Computed values

* 2H-TaS₂ (P6₃/mmc), two-dimensional (2D) nanosheet, 2 layers thick: LDA work function 6.21 eV [expt.: TaS2 (P63/mmc): work function 5.6 eV]
* PdSn (Pnma), (001) facet, thickness t = 12.6 Å: PBE work function 4.19 eV